DFT results

Compound; Symmetry; System; measured; Functional; Volume [Å³ per atom]
MoWB4; R3m; SL with (m, n) = (1, 1); -; DFT (PBEsol); 9.0
NbNiPd; Pmmm; SL with (m, n) = (1, 1); -; SevenNet-l3i5 (machine-learned potential); 14.6
CoIrAl2; P4/mmm; SL with (m, n) = (3, 3); -; MACE-MPA-0 (machine-learned potential); 12.7
Ti2Ni; I4/mmm; -; Ti2Ni (Fd-3m): volume = 14.94 Å³/atom (diffraction); EAM (force field); 15.4
Nb2Mo4Co3Ru3; Pmm2; 2 + 2 superlattice; -; MACE-MPA-0 (machine-learned potential); 14.4
delafossite cuprous aluminate; R-3m; -; volume = 10.04 Å³/atom (diffraction); r2SCAN meta-GGA; 9.9
LuAgTe2; P-3m1; -; -; PET-OMat-S (machine-learned potential); 28.2
Sr2Ni2Cu2SiGe; P3m1; SL with (m, n) = (1, 1); -; r2SCAN meta-GGA; 19.3
Co2V2Se3S3; P-1; SL with (m, n) = (2, 2); -; DFT (PBEsol); 15.5
V3Mo3RhGa; R-3; SL with (m, n) = (2, 2); -; PET-OMat-S (machine-learned potential); 14.5
TiTaRe4; F-43m; -; -; r2SCAN meta-GGA; 16.2
Cu2C2N2SeS; P3m1; SL with (m, n) = (1, 1); -; DFT (PBEsol); 18.0
ScAlTe3; Imm2; 1 + 1 superlattice; -; r2SCAN meta-GGA; 39.4
PbFCl-type lanthanum fluoride selenide; P4/nmm; -; -; DFT (PBEsol); 19.9
Ni3Sn; P63/mmc; -; volume = 12.89 Å³/atom (diffraction); DFT (PBEsol); 12.4
Co3Ni; C2/m; -; -; DFT (PBEsol); 10.4